ordered CoPdSi₁.₅Ge₀.₅ (space group Pm, No. 6) by DFT (PBE) -> computed band gap 0.00 eV
Sr₂InSbO₆ (space group P4/mmm, No. 123) by DFT (PBEsol) (remark: without LO-TO splitting) -> highest zone-center phonon 739 cm⁻¹
ordered Cd₀.₅Zn₂.₅P₂ (space group P4̄2m, No. 111) by DFT (LDA) -> formation energy 0.08 eV per atom
HfSn₃Se₈, atomically thin sheet by DFT (PBEsol) -> lattice constant a 3.768 Å, lattice constant b 13.19 Å, mean distance to the nearest neighbour 2.689 Å, height between the outermost atoms 3.216 Å, shortest distance from Sn to its first shell of neighbours 2.696 Å, longest distance from Sn to its first shell of neighbours 2.757 Å
Ba₂YTaF₁₂ (space group C222, No. 21), +2% uniaxial strain along [010] by DFT (PBEsol) (remark: doubtful: the differences between the cells may be largely numerical noise or rounding) -> hole mass (harmonic mean over directions) 5.334 m_e
NbCo₂Pt (space group P4/mmm, No. 123), +1% uniaxial strain along [110] by DFT (PBEsol) -> volume 12.9 Å³ per atom
ordered In₀.₅Ga₀.₅Se₀.₅Te₀.₅ (space group R3m, No. 160) by PBE+D3(BJ) -> formation energy -0.34 eV per atom
hcp gold by DFT (PBEsol) -> density of states within about 0.2 eV of the Fermi level 0.314 states/eV per atom, mean Fermi velocity 12.67 10⁵ m/s
antiperovskite La₃InN (space group Pm3̄m, No. 221), +1.2% biaxial strain in the (001) plane by PET-MAD-S 1.6 (machine-learned potential) -> energy relative to the unstrained cell 2.756 meV/atom, mean in-plane stress, positive in tension 1.388 GPa
RuNi2Co3 (space group P3m1), on the lattice of RuRh2Co3 by DFT (PBE) -> magnetic moment 0.98 μB per atom
HfMoO₄ (space group P2₁/c, No. 14) by SevenNet-0 (machine-learned potential) -> shear modulus (Hill average) 62.25 GPa, Young's modulus (Hill average) 167.3 GPa, Poisson's ratio (Hill average) 0.344, longitudinal speed of sound in a polycrystal 5.922 km/s, transverse speed of sound in a polycrystal 2.886 km/s, elastic Debye temperature 415.6 K
KLaNb2O6 (space group P4/mmm) by vdW-DF (remark: doubtful: it includes the strain energy of another functional's geometry) -> formation energy -2.93 eV per atom
TbIrSi₂ (space group Immm, No. 71), -1% uniaxial strain along [100] by PET-OMat-S (machine-learned potential) -> energy relative to the unstrained cell 0.968 meV/atom, uniaxial stress, positive in tension -1.692 GPa
Si3CO8 (space group C2), +0.75% biaxial strain in the (001) plane by MACE-MPA-0 (machine-learned potential) -> volume 12.5 Å³ per atom
ReSSe (space group P6₃mc, No. 186) by TPSS -> density of states within about 0.2 eV of the Fermi level 0.710 states/eV per atom
H2NiO2 (space group P3m1) by r²SCAN+rVV10 (remark: not the ground state) -> magnetic moment 0.40 μB per atom
RuH₃ (space group R3̄c, No. 167) by DFT (PBE) -> volume 6.5 Å³ per atom
ordered Ta₀.₅Nb₀.₅Sb (space group Imm2, No. 44) by DFT (PBEsol) -> volume 20.9 Å³ per atom
PbGe9 (space group Imm2), -4.5% uniaxial strain along [100], other dimensions held by PBEsol+SOC -> density of states within about 0.2 eV of the Fermi level 0.086 states/eV per atom
CsCoTiF₇ (space group Cmcm, No. 63) by PBE+U -> formation energy -3.18 eV per atom
VCrMo₂N₄ (space group P3̄m1, No. 164) by DFT (PBE) (remark: doubtful) -> lattice constant a 2.805 Å, lattice constant c 10.88 Å, density 7.854 g/cm³, mean distance to the nearest neighbour 2.086 Å, shortest distance from N to its first shell of neighbours 2.047 Å, longest distance from N to its first shell of neighbours 2.181 Å
NaMnVF6 (space group P42nm) by MACE-MPA-0 (machine-learned potential) -> volume 13.7 Å³ per atom
perovskite SrVO₃, no spin by DFT (PBE) -> volume 11.5 Å³ per atom; vs lab value: SrVO3 (Pm-3m): volume = 11.32 Å³/atom (diffraction)
GaAlN2 (space group P2/m) by PET-OMat-S (machine-learned potential) -> volume 12.1 Å³ per atom